{"formula": "Cr4ZrMo3N8", "sg": "No. 8", "case": "-3.6% strain along [010], no Poisson relaxation", "xc": "GGA-PBEsol", "density of states within about 0.4 eV of the Fermi level [states/eV per atom]": 0.530, "energy relative to the unstrained cell [meV/atom]": 22.12, "uniaxial stress, positive in tension [GPa]": -22.06}
{"formula": "SbB5N6", "sg": "R32", "xc": "PBE+D3(BJ)", "remark": "doubtful", "density of states within about 0.4 eV of the Fermi level [states/eV per atom]": 0.363}
{"formula": "Mg2CdCo3O6", "sg": "No. 156", "xc": "optB88-vdW", "density of states within about 0.4 eV of the Fermi level [states/eV per atom]": 0.710, "spin polarisation near the Fermi level [%]": -88.32, "largest spin moment on one atom [μB]": 2.589}
{"formula": "Cu2CdSnO4", "sg": "P312", "xc": "r2SCAN meta-GGA", "density of states within about 0.4 eV of the Fermi level [states/eV per atom]": 0.137, "energy relative to the P-3m1 order [meV/atom]": -260.7}
{"formula": "Nb2CN", "sg": "No. 65", "case": "+0.75% shear, axes [010] and [001]", "xc": "GGA-PBE", "density of states within about 0.4 eV of the Fermi level [states/eV per atom]": 0.398}
{"formula": "RuCo2NiSi8", "sg": "No. 12", "xc": "DFT-LDA", "density of states within about 0.4 eV of the Fermi level [states/eV per atom]": 0.377}
{"formula": "Y5Si3", "sg": "P63/mcm", "xc": "r2SCAN meta-GGA", "density of states within about 0.4 eV of the Fermi level [states/eV per atom]": 0.553}
{"formula": "lautite (CuAsS)", "sg": "No. 62", "case": "ε_biax = -0.5% in the (010) plane", "xc": "DFT-LDA", "density of states within about 0.4 eV of the Fermi level [states/eV per atom]": 0.110, "energy relative to the unstrained cell [meV/atom]": 0.506, "mean in-plane stress, positive in tension [GPa]": -0.719}
{"formula": "B6N5Sb", "sg": "P-6m2", "xc": "DFT-LDA", "density of states within about 0.4 eV of the Fermi level [states/eV per atom]": 0.091}
{"formula": "Nb6Zn7", "sg": "No. 166", "case": "ε_biax = -4.5% in the (0001) plane, all other strains zero", "xc": "GGA-PBEsol", "density of states within about 0.4 eV of the Fermi level [states/eV per atom]": 0.599}
{"formula": "PVO4", "sg": "No. 65", "case": "ε_biax = +2.4% in the (001) plane", "xc": "rVV10", "density of states within about 0.4 eV of the Fermi level [states/eV per atom]": 0.341, "largest spin moment on one atom [μB]": 1.300, "lab value": "PVO4 (Cmcm): ordered moment = 0.8 μB (for V, at 2 K, by neutron diffraction, on a powder)"}
{"formula": "ZrTiNb4N6", "sg": "C2", "case": "+1.6% biaxial strain in the (001) plane", "xc": "rev-vdW-DF2", "density of states within about 0.4 eV of the Fermi level [states/eV per atom]": 0.394}